DFT results

1. tetragonal AlCo2Si [P4/mmm, no. 123]: r2SCAN+rVV10 volume 11 Å³/atom
2. wurtzite CdS, uniaxial [1-100] strain of +1.5%: rSCAN volume 26 Å³/atom; vs measured: unstrained CdS (P63mc): volume = 25.12 Å³/atom (diffraction)
3. monoclinic CdSe [P2_1/m, no. 11], under 1.5 GPa: DFT-LDA volume 26 Å³/atom; vs measured: CdSe (P63mc) at ambient pressure: volume = 28.05 Å³/atom (diffraction)
4. Cs2NiF6 [Fm-3m]: TPSS volume 20 Å³/atom